Calculated properties

r²SCAN gives NiReO4 (space group P21/c) a magnetization M of 0.22 μ_B/atom. r²SCAN+rVV10 gives Co3Mn2O6(OH)4 (space group Cm) a maximum local moment m_max of 3.19 μ_B. r²SCAN predicts that Pb2LuTaO6 (space group Fm-3m) has a r2SCAN high-frequency relative permittivity of 6.09. the Hubbard-I limit (on PBEsol, with multiplets scaled to measurement) gives La5Sm3Mg2Cu2 (space group F-43m) an energy of the unoccupied 4f level above the Fermi level of 0.45 eV and a lanthanide valence in the Hubbard-I approximation of 3. r²SCAN+D4 predicts that GaCl3 (space group C2/m) has an atomic volume of 29.1 A^3/atom. In experiments on it, the volume is 29.31 Å³/atom (diffraction). r²SCAN predicts that CoSnF6 (space group R-3) has a calculated smallest direct gap of 1.96 eV. HSE predicts that thortveitite-type Mn2P2O7 has a calculated smallest direct gap of 5.36 eV. r²SCAN gives Ti2Ge3O10 (space group Cm) a theoretical density of 5.37 g/cc, an energy above the convex hull of competing phases of 32 meV per atom and a cohesive energy of 5.68 eV/atom. r²SCAN gives La5Cu4P4O4Cl2 (space group I4/mmm) a theoretical density of 5.94 g/cc, an energy above the convex hull of competing phases of 2 meV per atom, a cohesive energy of 5.48 eV/atom and a DOS at the Fermi level of 0.22 per eV per atom. HSE gives monoclinic Tm2O3 a ΔHf of -3.75 eV/atom. Measurements on Tm2O3 (body-centred cubic) find a formation enthalpy of -451.4 kcal/mol (298.15 K). HSE gives Cu2AlBS4 (space group Pc) a calculated band gap of 3.28 eV. r²SCAN+U predicts that CaFeF6 (space group Cc) (metal: Li, role: cathode, start: crystal) (remark: the crystal is unstable) has an average potential for lithium uptake down to 1.5 V of 3.76 V.